According to hybrid DFT (HSE06), Ni replacing Mn in orthorhombic MnAl6 (substituted fraction x = 1/4) (remark: doubtful: it includes the strain energy of another functional's geometry) has a substitutional energy of -1.8 eV. According to DFT (PBEsol), ordered Zr0.5Ti1.5Mn in #123 has a density of electronic states g(E) within roughly 0.4 eV on either side of the Fermi level of 1.179 states/eV per atom. At the DFT-LDA level, Al replacing Ga in ordered In0.5Ga0.5P0.75As0.25 in #42 (substituted fraction x = 1/8) (remark: doubtful: it includes the strain energy of another functional's geometry) shows a substitutional energy of -0.4 eV. At the r²SCAN+SOC level, the (11-20) surface of Ba2Pd6AlSb in R-3m (6.8 Å film) (remark: doubtful: it includes the strain energy of another functional's geometry) shows a specific surface energy of 0.8 J/m2. According to N12, ZrSnS4 in #8 has a computed band gap Eg of 0.2 eV. In the lab, bulk KTaN2 (Pbca) shows a band gap of 2.5 eV (powder, diffuse reflectance). According to DFT (r2SCAN), the (110) KTaN2 surface in #122 (thickness t = 8.2 Å) has a computed smallest valence-to-conduction band gap at the same k-point of 1.242 eV. At the DFT (r2SCAN) level, the (11-20) surface of ScAg2InO4 in P-3m1 (8.1 Å film) shows a specific surface energy of 1.1 J/m2. At the DFT (PBEsol) level, Ta3NbC in C2/m shows an elastic Debye temperature θD of 339.1 K. At the r²SCAN+rVV10 level, Hf3Fe2Cu in #123 shows a density of electronic states g(E) within roughly 0.2 eV on either side of the Fermi level of 0.429 states/eV per atom. According to hybrid DFT (HSE06), the (010) surface of Sr2YTaO6 in P21/c (5.9 Å film) has an ionisation energy of 5.8 eV. Experimentally, In0.75Ga0.25P (P63mc) has a band gap of 1.6 eV (nanostructure, 10 K, photoluminescence assigned to band-to-band emission). At the hybrid DFT (HSE06) level, ordered In0.75Ga0.25P in #160 shows a computed largest energy gap near the Fermi level of 1.358 eV and a computed energy separation between the highest filled and lowest empty states of 1.358 eV. At the DFT (PBEsol) level, neutral antisite Te on the Se sublattice (site 2 of 5) in a sheet of In5GaTeSe5 (relative to the pure elements, supercell of 36 atoms) shows an energy of formation of 0.4 eV. At the vdW-DF-cx level, NiWO4 in #14 shows a total magnetic moment per atom of 0.3 μB/atom. At the DFT (PBEsol) level, the (10-10) BaCrS3 surface in #194 (thickness t = 17.1 Å) shows an E_vac − EF of 4.1 eV. According to DFT (PBEsol), neutral antisite Pt on the Ni sublattice in CoPt9Ni2 in #123 (cell size N_atoms = 48) has a density of electronic states g(E) within roughly 0.4 eV on either side of the Fermi level of 1.375 states/eV per atom, a spin polarisation near the Fermi level of -29.49 %, a total spin moment per cell of 19.13 Bohr magnetons and a maximum local spin moment of 2.023 Bohr magnetons. According to PET-OMat-S (machine-learned potential), CoNiCu2 in #160 has a bulk modulus B0 of 168 GPa. At the DFT (r2SCAN) level, AgInSe2 in #166 shows a density of electronic states g(E) within roughly 0.2 eV on either side of the Fermi level of 0.223 states/eV per atom and a mean Fermi speed of 3.520 10⁵ m/s. At the hybrid DFT (HSE06) level, a (100) film of W2Pt4Ni3 (about 8 Å thick (on the ordered crystal's own axes), with Co for the outermost Ni) shows a total magnetic moment per atom of 0.1 μB/atom. At the WC level, a neutral B interstitial in MgPd2Cu in P4/mmm (32-atom cell, from the pure elements) (remark: doubtful: it includes the strain energy of another functional's geometry) shows an energy of formation of -0.1 eV. According to hybrid DFT (HSE06), a neutral Pd vacancy in Mg2PdZn5 in I4/mmm (32-atom cell, from the pure elements) (remark: doubtful: it includes the strain energy of another functional's geometry) has an energy of formation of 2.1 eV. At the r²SCAN+D3(BJ) level, an ultrathin sheet of Fe2NiTe2 in #72 (1-layer slab) shows a cleaving energy of 0.4 J/m2. According to DFT (r2SCAN), Bi replacing As (site 1 of 3) in ordered GaP0.2As0.6Sb0.2 in #160 (substituted fraction x = 1/12) has a substitutional energy of 1.3 eV. At the hybrid DFT (HSE06) level, the (10-10) Mg6PtAg2 surface in #164 (thickness t = 8.1 Å) (remark: doubtful: the cells may differ in a second way, such as a distortion that only some of them made, so their differences needn't come from the stated change) shows an E_vac − EF of 3.8 eV. At the DFT (r2SCAN) level, LiCd2GaSe4 in I-42m shows a volume of 26 Å³/atom. At the DFT (r2SCAN) level, Cr replacing vanadium in VRh3 in #221 (substituted fraction x = 1/8) (remark: doubtful) shows a substitutional energy of 1.2 eV. At the DFT (r2SCAN) level, a neutral Ge vacancy (site 3 of 3) in ordered Sn0.4Ge0.6S0.2Se0.8 in #8 (cell size N_atoms = 30) (remark: doubtful: it relaxed to a cell whose proportions differ from the given one's by over 8%) shows a computed largest energy gap near the Fermi level of 0.594 eV and a computed energy separation between the highest filled and lowest empty states of 0.000 eV. According to hybrid DFT (HSE06), neutral interstitial C in Ru2Rh in #164 (cell size N_atoms = 54) has a density of electronic states g(E) within roughly 0.4 eV on either side of the Fermi level of 0.811 states/eV per atom. According to DFT (PBEsol), a neutral Zn vacancy in FeIr4ZnGa2 in P4/mmm (32-atom cell) has a density of electronic states g(E) within roughly 0.4 eV on either side of the Fermi level of 0.426 states/eV per atom, a spin polarisation near the Fermi level of 9.97 %, a total spin moment per cell of 16.29 Bohr magnetons and a maximum local spin moment of 3.154 Bohr magnetons. At the DFT (r2SCAN) level, P replacing As in SrPdCuAsSb in #67 (substituted fraction x = 1/6) (remark: doubtful: it includes the strain energy of another functional's geometry) shows a substitutional energy of 0.1 eV. At the DFT (r2SCAN) level, β-RbCrCl3 in C2/m (remark: not the ground state) shows a volume of 27 Å³/atom. At the DFT (r2SCAN) level, N replacing P (site 2 of 2) in GaAl5P3Sb3 in #25 (substituted fraction x = 1/6) shows a unit cell dimension a of 4.034 Å, a cell parameter along the b axis of 12.30 Å, a unit cell dimension c of 5.621 Å, a ⟨d⟩ from the doped site to its 4 NNs of 2.018 Å and a ΔV/V (per-atom volumes) of -5.270 %. According to DFT (PBEsol), a neutral Ge vacancy (site 2 of 5) in Ge5Si11 in P3m1 (64-atom cell, Si-rich) has an energy of formation of 2.4 eV.